First-principles data

DFT-PBE gives titanium tantalum vanadium carbide (TiTa4VC4) in C2/m (-1% biaxial strain in the (001) plane) a density of states N(E) averaged over approximately E_F ± 0.2 eV of 0.251 states/eV per atom.
DFT-HSE06 predicts that CaPbHfTiO6 in Pm (at 3 GPa) (remark: doubtful: the cells may differ in a second way, such as a distortion that only some of them made, so their differences needn't come from the stated change) has a computed direct gap E_g,dir of 4.470 eV.
DFT-PBEsol predicts that bismuth iron oxide (BiFeO3) in R3m (at 12 GPa) has a lattice parameter a of 5.292 Å, a unit-cell parameter c of 6.606 Å, a crystallographic density D_x of 9.725 g/cm3, a mean nearest-neighbour distance of 1.958 Å, a shortest center-to-vertex distance in the O coordination polyhedron of 1.868 Å and a longest center-to-vertex distance in the O coordination polyhedron of 1.904 Å. In the lab, BiFeO3 (R3c) at ambient pressure shows a density of 8.39 g/cm³ (polycrystal, X-ray).
DFT-PBE gives CuPt-ordered Ga0.5Al0.5As in R3m (-3% uniaxial strain along [0001]) a strain-induced change in total energy of 8.240 meV per atom and an applied uniaxial stress (σ > 0 for tension) of -3.674 GPa.
DFT (LDA) gives GeSi2N4 in R3m (+3.6% biaxial strain in the (11-20) plane, other dimensions held) an average in-plane stress (tensile positive) of 23.14 GPa.
PET-OMat-S (machine-learned potential) predicts that intermetallic MgPt2In3 in R3m (remark: without LO-TO splitting) has a highest phonon wavenumber at q = 0 (without LO–TO splitting) of 210 cm⁻¹.
DFT-PBE gives ordered MnS0.5Se0.5 in P3m1 (remark: not the ground state) a mean atomic volume of 24.6 Å³ per atom.
PET-OMat-S (machine-learned potential) predicts that intermetallic NbW in P4/mmm has a mean atomic volume of 17.5 Å³ per atom.
DFT-PBEsol gives tungsten molybdenum silicide (W2MoSi6) in C222 (-3% biaxial strain in the (010) plane) a longest center-to-vertex distance in the W coordination polyhedron of 2.681 Å and a strain component in the direction normal to (010) of 1.848 %.
DFT-r2SCAN predicts that wurtzite GaSb in P63mc (+1% biaxial strain in the (10-10) plane) has a computed direct gap E_g,dir of 0.286 eV. Experiment gives GaSb (P63mc) a band gap of 0.84 eV (nanostructure, monochromated valence EELS onset).
PET-OMAD-S (machine-learned potential) predicts that scandium gallium aluminum nitride (ScGa3Al2N6) in Cm (-0.75% uniaxial strain along [100]) has a mean atomic volume of 11.5 Å³ per atom.
PBE+D3(BJ) predicts that WSTe in P-3m1 has a lattice parameter a of 3.321 Å, a unit-cell parameter c of 12.98 Å, a crystallographic density D_x of 9.201 g/cm3, a mean nearest-neighbour distance of 2.523 Å, a shortest center-to-vertex distance in the W coordination polyhedron of 2.427 Å and a longest center-to-vertex distance in the W coordination polyhedron of 2.714 Å.
DFT-PBEsol gives RbCsCuBr4 in I-4m2 (remark: without LO-TO splitting) a highest phonon wavenumber at q = 0 (without LO–TO splitting) of 232 cm⁻¹.
MACE-MPA-0 (machine-learned potential) gives ordered Sn0.5Ge0.5S in P4/mmm a softest optical mode frequency at q = 0 (negative if unstable) of -134.5 cm⁻¹.
DFT-PBE predicts that δ2-MoN (+1.5% uniaxial strain along [1-100]) has a mean atomic volume of 10.1 Å³ per atom. Experimentally, unstrained MoN (P63mc) has a volume of 10.01 Å³/atom (diffraction).
DFT-PBE gives Ga3AlN4 in C2/m a ⟨d_NN⟩ (Ga site, 6-fold coordination) of 2.125 Å.